crystal & space group & case & functional & remark & top zone-centre optical mode [cm^-1] & expt. \\
\hline
WVNbTa & #216 & - & PBEsol & without LO-TO splitting & 249 & - \\
YFI2 & #194 & -1.5% (11-20) biaxial strain & r2SCAN+D3(BJ) & without LO-TO splitting & 301 & - \\
iridium monoboride & #194 & - & HSE06 & without LO-TO splitting & 656 & - \\
ordered In0.75Al0.25Sb & #6 & with the lattice vectors of Ga3AlSb4 & PBEsol & without LO-TO splitting & 370 & - \\
Pd2ZrSr & #123 & - & PET-OMat-S (machine-learned potential) & without LO-TO splitting & 158 & - \\
Sn2TiSe4Te2 & C2/m & at 6 GPa & rVV10 & without LO-TO splitting & 254 & - \\
SrGe2Te3 & #164 & - & HSE06 & without LO-TO splitting & 164 & - \\
Sn2Pd2Ba & #12 & +2.4% uniaxial strain parallel to [100] & PBEsol & without LO-TO splitting & 187 & - \\
Bi2Ga3CuTe2 & #115 & - & PET-MAD-S 1.6 (machine-learned potential) & without LO-TO splitting & 212 & - \\
KRb2CsH4 & #123 & -1.5% (001) biaxial strain & HSE06 & without LO-TO splitting & 662 & - \\
Heusler GaMnCo2 & - & +3% uniaxial strain parallel to [111] & r²SCAN & without LO-TO splitting & 278 & GaMnCo2 (Fm-3m): highest zone-centre phonon 260 cm⁻¹ (film, room-temperature infrared reflectance and transmittance) \\
CdPdF6 & #148 & - & PBEsol & without LO-TO splitting & 574 & - \\
Ge2Y2S5 & #164 & - & r2SCAN+rVV10 & without LO-TO splitting & 312 & - \\
SrSn2Sb2 & R-3m & - & PBEsol & without LO-TO splitting & 159 & - \\
VNbO5 & #62 & - & r²SCAN & without LO-TO splitting & 1046 & - \\
In2SnGeN4 & #121 & - & r²SCAN & without LO-TO splitting & 669 & - \\
ordered Mg0.4Cd0.6Te & #119 & - & PBEsol & without LO-TO splitting & 276 & - \\
InPd3Sr2 & #166 & with the lattice vectors of Ca2Pd3In & PBEsol & without LO-TO splitting & 248 & - \\
dhcp palladium & - & - & PET-OMAD-S (machine-learned potential) & without LO-TO splitting & 229 & - \\
NbSc2LiO6 & #146 & +1.5% (0001) biaxial strain & r²SCAN & without LO-TO splitting & 720 & - \\
layered hexagonal MoMgN2 & - & +1% uniaxial strain parallel to [0001] & AM05 & without LO-TO splitting & 775 & - \\
InCuNi2 & #123 & - & MACE-MPA-0 (machine-learned potential) & without LO-TO splitting & 223 & - \\
AlYSe3 & #160 & - & rVV10 & without LO-TO splitting & 305 & - \\
Ga3NPSb & #156 & at 2 gigapascals & MACE-MPA-0 (machine-learned potential) & without LO-TO splitting & 460 & - \\
Rb3K3OSe2 & Fmm2 & - & r2SCAN+D3(BJ)-ATM & without LO-TO splitting & 355 & - \\
SnTaNbO6 & Cm & - & r²SCAN & without LO-TO splitting & 851 & - \\
AgCuHgSnTe4 & I-4 & at 4 GPa & PET-OMAD-S (machine-learned potential) & without LO-TO splitting & 211 & - \\
Pd5Ni & P4/mmm & - & SevenNet-0 (machine-learned potential) & without LO-TO splitting & 206 & - \\
Al2InNAs2 & #8 & at 8 gigapascals & r²SCAN & without LO-TO splitting & 691 & - \\
dizirconium silicide & #140 & -1.6% (001) biaxial strain & PET-OMat-S (machine-learned potential) & without LO-TO splitting & 343 & - \\
GaAg2BaGe & #107 & - & r²SCAN & without LO-TO splitting & 184 & - \\
ordered Lu2Se2.5S0.5 & #2 & with the lattice vectors of Y4Se5S & PBEsol & without LO-TO splitting & 247 & - \\